{"formula": "CsCl-type MgAg", "case": "+3% biaxial strain in the (001) plane", "xc": "DFT (r2SCAN)", "remark": "doubtful: the k-mesh, or the interpolation on it, may be too coarse; without LO-TO splitting", "ω_max(Γ) [1/cm]": 195}
{"formula": "CaCN2", "sg": "R-3m", "xc": "DFT-PBEsol", "remark": "without LO-TO splitting", "ω_max(Γ) [1/cm]": 2074, "experiment": "highest zone-centre phonon = 2031 cm⁻¹ (powder, IR absorption)"}
{"formula": "B3As2Sb", "sg": "I-4m2", "xc": "DFT-PBEsol", "remark": "without LO-TO splitting", "ω_max(Γ) [1/cm]": 687}
{"formula": "Ir2RhPt", "sg": "P4mm", "xc": "DFT (r2SCAN)", "remark": "without LO-TO splitting", "ω_max(Γ) [1/cm]": 216}
{"formula": "cubic LuH2", "xc": "DFT-PBEsol", "remark": "without LO-TO splitting", "ω_max(Γ) [1/cm]": 1212, "experiment": "highest zone-centre phonon = 1200 cm⁻¹ (powder, Raman spectroscopy)"}
{"formula": "PdTe2", "sg": "P-3m1", "case": "+2.4% biaxial strain in the (0001) plane, other dimensions held", "xc": "DFT-PBE", "remark": "without LO-TO splitting", "ω_max(Γ) [1/cm]": 166}
{"formula": "NaTlO2", "sg": "R-3m", "xc": "DFT-PBEsol", "remark": "without LO-TO splitting", "ω_max(Γ) [1/cm]": 421}
{"formula": "B3N2P", "sg": "Imm2", "xc": "DFT-PBEsol", "remark": "without LO-TO splitting", "ω_max(Γ) [1/cm]": 992}
{"formula": "LaSi2", "sg": "I4/mmm", "xc": "DFT-PBEsol", "remark": "without LO-TO splitting", "ω_max(Γ) [1/cm]": 478}
{"formula": "rock-salt LaP", "sg": "Fm-3m", "xc": "DFT-PBEsol", "remark": "without LO-TO splitting", "ω_max(Γ) [1/cm]": 168}
{"formula": "TiAl", "sg": "P-3m1", "xc": "PET-OMAD-S (machine-learned potential)", "remark": "without LO-TO splitting", "ω_max(Γ) [1/cm]": 338}
{"formula": "ordered ZnS0.5Te0.5", "sg": "P3m1", "xc": "DFT-PBEsol", "remark": "without LO-TO splitting", "ω_max(Γ) [1/cm]": 298}
{"formula": "rock-salt SrS", "sg": "Fm-3m", "case": "+4.5% biaxial strain in the (111) plane, other dimensions held", "xc": "DFT-PBEsol", "remark": "without LO-TO splitting", "ω_max(Γ) [1/cm]": 149, "experiment": "unstrained SrS (Fm-3m): zone-centre TO phonon = 185 cm⁻¹"}
{"formula": "alpha-Ti", "sg": "P63/mmc", "xc": "PET-OMAD-S (machine-learned potential)", "remark": "without LO-TO splitting", "ω_max(Γ) [1/cm]": 228}
{"formula": "alpha-Sn", "sg": "Fd-3m", "case": "+2% uniaxial strain along [111]", "xc": "DFT (r2SCAN)", "remark": "without LO-TO splitting", "ω_max(Γ) [1/cm]": 186, "experiment": "Sn (alpha (diamond cubic), Fd-3m): highest zone-centre phonon = 196.7 cm⁻¹ (film, 300 K, Raman mapping)"}
{"formula": "HfTi2C3", "sg": "P-3m1", "xc": "SevenNet-0 (machine-learned potential)", "remark": "without LO-TO splitting", "ω_max(Γ) [1/cm]": 638}
{"formula": "B1 PbS", "xc": "PET-OMAD-S (machine-learned potential)", "remark": "without LO-TO splitting", "ω_max(Γ) [1/cm]": 71, "experiment": "highest zone-centre phonon = 65.04 cm⁻¹ (300 K, zone-centre TO phonon)"}
{"formula": "Ru3Pt", "sg": "P-6m2", "xc": "DFT (LDA)", "remark": "without LO-TO splitting", "ω_max(Γ) [1/cm]": 294}
{"formula": "Ti3CdC", "sg": "Pm-3m", "xc": "PET-OMAD-S (machine-learned potential)", "remark": "without LO-TO splitting", "ω_max(Γ) [1/cm]": 647}
{"formula": "SrSi", "sg": "Cmcm", "xc": "DFT-PBEsol", "remark": "without LO-TO splitting", "ω_max(Γ) [1/cm]": 353}
{"formula": "cubic LiI", "xc": "DFT-PBEsol", "remark": "without LO-TO splitting", "ω_max(Γ) [1/cm]": 161, "experiment": "LiI (Fm-3m): highest zone-centre phonon = 144 cm⁻¹ (film, far-infrared transmission)"}
{"formula": "layered α-LiAlO2", "case": "-4.5% uniaxial strain along [0001], other dimensions held", "xc": "rigid-ion Morse (force field)", "remark": "without LO-TO splitting", "ω_max(Γ) [1/cm]": 893}
{"formula": "zinc-blende InP", "sg": "F-43m", "case": "+1% uniaxial strain along [111]", "xc": "GFN1-xTB (tight binding)", "remark": "without LO-TO splitting", "ω_max(Γ) [1/cm]": 331, "experiment": "unstrained InP (zinc blende (B3), F-43m): highest zone-centre phonon = 306.9 cm⁻¹ (confocal micro-Raman)"}
{"formula": "KF", "sg": "Fm-3m", "case": "at 10 GPa", "xc": "DFT-PBEsol", "remark": "without LO-TO splitting", "ω_max(Γ) [1/cm]": 277, "experiment": "KF (Fm-3m) at ambient pressure: highest zone-centre phonon = 185.8 cm⁻¹"}
{"formula": "inverse perovskite Sc3InC", "xc": "PET-OMAD-S (machine-learned potential)", "remark": "without LO-TO splitting", "ω_max(Γ) [1/cm]": 433}
{"formula": "YCu", "sg": "Pm-3m", "xc": "PET-OMat-S (machine-learned potential)", "remark": "without LO-TO splitting", "ω_max(Γ) [1/cm]": 141}
{"formula": "AlB2-type ZrB2", "case": "-0.8% biaxial strain in the (11-20) plane", "xc": "PET-OMat-S (machine-learned potential)", "remark": "without LO-TO splitting", "ω_max(Γ) [1/cm]": 771}
{"formula": "nickeline (NiAs)", "case": "at 5 GPa", "xc": "PET-MAD-S 1.6 (machine-learned potential)", "remark": "without LO-TO splitting", "ω_max(Γ) [1/cm]": 317}
{"formula": "WC-type TaC", "sg": "P-6m2", "xc": "DFT-PBEsol", "remark": "without LO-TO splitting", "ω_max(Γ) [1/cm]": 522}
{"formula": "CaAgTeF", "sg": "P4/nmm", "xc": "PET-OMAD-S (machine-learned potential)", "remark": "without LO-TO splitting", "ω_max(Γ) [1/cm]": 262}
{"formula": "Al2NP", "sg": "R-3m", "xc": "PET-OMAD-S (machine-learned potential)", "remark": "without LO-TO splitting", "ω_max(Γ) [1/cm]": 494}
{"formula": "TaNb2C3", "sg": "P-3m1", "xc": "DFT-PBEsol", "remark": "without LO-TO splitting", "ω_max(Γ) [1/cm]": 664}